## hexagonal TaV2Nb3N6 (P-62m, No. 189)
PET-OMAD-S (machine-learned potential) results
enthalpy of formation: -1.33 eV/atom

## tetragonal CeHfN2 (110) surface (P4/mmm, No. 123), 7.1 Å thin film
GGA-PBEsol results
avg. NN distance rNN: 2.274 Å
separation of the film's two opposite outermost atomic planes: 4.992 Å
shortest interatomic distance d_min: 2.088 Å

## NbSnS4 (P3m1), Fe substituting for Nb, 1 in 4
GGA-PBE results
remark: doubtful: it includes the strain energy of another functional's geometry
substitution energy: 2.34 eV

## trigonal MoGeC2 (11-20) surface (P3m1, No. 156), 6.4 Å thin film
GGA-PBE results
calculated Eg: 0.00 eV

## orthorhombic RhIrO4 (Cmmm, No. 65), Rh-site Fe, substituted fraction x = 1/4
GGA-PBEsol results
D(E) averaged from about 0.4 eV below to about 0.4 eV above EF: 0.514 states/eV per atom
DOS spin polarization near EF: -4.81 %
net spin magnetisation per cell: 0.894 μB
maximum atom-resolved spin moment: 0.949 μB

## 3R-MoS2 (R3m), sheet, 3 layers
LDA results
remark: doubtful
conduction band minimum below the vacuum level: 4.42 eV
experiment: MoS2 (P63/mmc): electron affinity = 4 eV

## M'-type yttrium tantalate, Y-site La, substituted fraction x = 1/4
GGA-PBEsol results
calculated largest energy gap near the Fermi level: 3.931 eV
calculated highest occupied to lowest unoccupied eigenvalue gap: 3.931 eV
experiment: undoped YTaO4 (P2/c): band gap = 5.1 eV (powder, absorption edge and luminescence excitation)

## SrCaTi2O6 (I-42m), (100) surface, 10.8 Å film
GGA-PBEsol results
surface energy: 1.01 J m⁻²

## trigonal barium hafnium sulfide (11-20) surface (P3m1, No. 156), 8.9 Å thin film
GGA-PBE results
conduction band minimum below the vacuum level: 2.45 eV

## GeSc2SeTe3 (Imm2), (100) surface, 8.6 Å film
r²SCAN results
calculated lowest direct bandgap: 0.620 eV

## monoclinic silver diphosphide (001) surface (P2_1/c, No. 14), 18.1 Å thin film
GGA-PBE results
conduction band minimum below the vacuum level: 4.88 eV

## rhombohedral Li2MgAg4Zn (R-3m, No. 166)
GGA-PBE results
enthalpy of formation: -0.21 eV/atom

## rhombohedral Ba5Al9 (R-3m, No. 166)
PBE+D3 results
D(E) averaged from about 0.4 eV below to about 0.4 eV above EF: 0.501 states/eV per atom

## hexagonal AlB5N6 (P-62m, No. 189)
PBE0@PBE results
calculated Eg: 5.91 eV

## tetragonal Co2ZrSi2 (I4/mmm, No. 139), neutral vacant Si site, 25-atom simulation cell, with respect to the elemental phases
PET-OMat-S (machine-learned potential) results
formation energy E_f: 3.30 eV

## tetragonal LaNiBN (P4/nmm, No. 129)
GGA-PBE results
cell parameter a: 3.751 Å
lattice parameter c: 7.447 Å
experiment: a = 3.72 Å (tetragonal)

## orthorhombic FeTeSe (Pmn2_1, No. 31)
SevenNet-0+D3(BJ) (machine-learned potential) results
enthalpy of formation: -0.38 eV/atom

## Ta5NbN3 (Cm), S substituting for N (site 2 of 2), 1 in 9
r²SCAN results
D(E) averaged from about 0.4 eV below to about 0.4 eV above EF: 0.429 states/eV per atom

## tetragonal SnPb5O8 (P4_22_12, No. 94)
optB86b-vdW results
remark: doubtful
reciprocal of the direction-averaged inverse hole effective mass: 1.175 m_e

## CaF2-type nickel disilicide, neutral vacant Si site, simulation box of 24 atoms
GGA-PBEsol results
average outward displacement of the defect's nearest neighbors: 0.050 Å
maximum atomic displacement in the host lattice: 0.066 Å

## Heusler MnNi2Sn (Fm-3m, No. 225)
r²SCAN results
magnetic moment per atom: 1.10 μB/atom
experiment: saturation moment per atom = 1.02 μB

## trigonal Al6SbP2As3 (P31m, No. 157)
GGA-PBEsol results
density: 3.438 g/cm^3
avg. NN distance rNN: 2.428 Å
cell parameter a: 6.948 Å
lattice parameter c: 6.590 Å
mean nearest-neighbour (NN) distance of phosphorus for a coordination number of 4: 2.377 Å
mean nearest-neighbour (NN) distance of antimony for a coordination number of 4: 2.646 Å

## PtCu3 (P2/m), (100) surface, 8.4 Å film
GGA-PBEsol results
calculated Eg: 0.00 eV
experiment: bulk PtCu3 (disordered fcc (A1), Fm-3m): band gap = 0 eV (metallic, no gap)

## Zn4CdHgS6 (Pm)
WC results
remark: doubtful: it includes the strain energy of another functional's geometry
energy relative to the composition-weighted average of Cd5HgS6 and Zn5HgS6 in their Pm forms: 6.937 meV per atom